compound  symmetry  theory  r2SCAN gap with the coupling [eV]  expt.
triclinic N2OZr2  P1  r2SCAN + spin-orbit coupling  2.09  -
Ba2TeS  R3m  r2SCAN + spin-orbit coupling  1.77  -
rock salt PbTe  Fm-3m  r2SCAN + spin-orbit coupling  0.10  band gap 0.19 eV (rock salt, 4 K, earlier experiment)
monoclinic O8PdSn2Sr2  C2/m  r2SCAN + spin-orbit coupling  2.43  -
orthorhombic Ca2MgS3  Immm  r2SCAN + spin-orbit coupling  3.04  -
tetragonal NOTa  I41md  r2SCAN + spin-orbit coupling  1.94  NOTa (P21/c): band gap 2.29 eV
RbKBeI4  P21/m  r2SCAN + spin-orbit coupling  4.37  -
trigonal AcO6PdTa  P-31c  r2SCAN + spin-orbit coupling  2.11  -